Simulation summary

Compound, Symmetry, Case, Method, Remark, Result, experiment
2H-WSe2, P63/mmc, +1.6% uniaxial strain along [1-100], PBE+D3(BJ), -, lowest optical phonon at the zone centre (negative if imaginary) 26.04 cm⁻¹, -
dilithium metasilicate, Cmc2_1, -, rigid-ion Morse (force field), -, volume 10 Å³/atom, "volume = 9.83 Å³/atom (298 K, diffraction)"
NbWO4, Cmmm, under 6 GPa pressure, LDA (VWN), -, computed band gap 0.0 eV, -
Li2Ca2SbAs, Pmm2, -1.2% [100] uniaxial strain, PBE, -, volume 24 Å³/atom, -
antimony sulfide bromide, Pnma, "biaxially strained by +2.25% in the (001) plane, cell otherwise fixed", PBE+D3(BJ), -, computed smallest direct gap 1.772 eV, "unstrained SbSBr (Pnma): band gap = 2.2 eV (single crystal, photoconductivity spectrum)"
IrCuAl2, P4/mmm, -, PBE, without LO-TO splitting, highest zone-center phonon frequency 380 cm-1, -
BaSnNCl, R3m, -, PET-MAD-S 1.6 (machine-learned potential), -, volume 25 Å³/atom, -
NbW2SnSi5, Cm, -, PET-OMat-S (machine-learned potential), -, bulk modulus 179 GPa, -
Cr3AgN, P-4m2, -, rVV10, -, net magnetic moment 0.0 μB/atom, -
Ag2TaNbO6, C2, -, r2SCAN, -, computed band gap 1.8 eV, -
HfNb2CN2, P3m1, "biaxially strained by +3% in the (0001) plane, cell otherwise fixed", LDA, -, "density of states within about 0.2 eV of the Fermi level 0.412 states/eV per atom; energy relative to the unstrained cell 40.29 meV/atom; mean in-plane stress, positive in tension 19.34 GPa", -
NiAgCu2In2, P-6m2, under 4.5 GPa pressure, SevenNet-0 (machine-learned potential), -, volume 16 Å³/atom, -